PBEsol+SOC predicts that Co₇Ga [Fm-3m] has an electronic density of states near the Fermi level (within about 0.2 eV) of 1.519 states/eV per atom, a largest local magnetic moment (spin contribution) of 1.614 Bohr magnetons and a largest orbital moment magnitude on any atom of 0.087 Bohr magnetons. HSE06 gives Ta₃Nb₄ [I4/mmm] (-1.5% biaxial strain parallel to (110)) an average volume per atom of 17.7 A^3/atom. r2SCAN+SOC predicts that Y3ScHf4Ag4 [Cm] has an electronic density of states near the Fermi level (within about 0.4 eV) of 0.787 states/eV per atom. In the lab, KInS2 (C2/c) shows a volume of 27.91 Å³/atom (diffraction). PBEsol gives KInS₂ [I-4m2] an average volume per atom of 25.5 A^3/atom. SCAN gives Mg4AuAl [I422] a calculated E_gap of 0.00 eV. PBEsol predicts that AgIn₂ [Fm-3m] has an electronic density of states near the Fermi level (within about 0.2 eV) of 0.357 states/eV per atom, an avg. Fermi velocity vF of 12.57 10⁵ m/s, a shear modulus (VRH average) of 17.26 GPa, a modulus of elasticity (Hill average) of 47.10 GPa, a C11 of 75.86 GPa and a C12 of 48.82 GPa. AK13 gives KInCl3 [R3] (+0.5% biaxial strain in the (0001) plane) a calculated E_gap of 2.90 eV. r2SCAN0 gives MgCdSe2 [Pmmn] a calculated E_gap of 2.30 eV. PBEsol predicts that Ti6Al3C2N [Cm] has an average volume per atom of 13.4 A^3/atom. HSE06 gives Ti3NiRh2 [P4/mmm] (on the lattice of Ti3IrRh2) a calculated E_gap of 0.00 eV. HSE06 gives NbAg₄ [I4/m] a ΔHf of 0.39 eV/atom. HSE06 gives Sr₂ZnGa₃Al₄ [P-4m2] (same cell size and shape as La₂ZnGa₃Al₄) a calculated E_gap of 0.00 eV.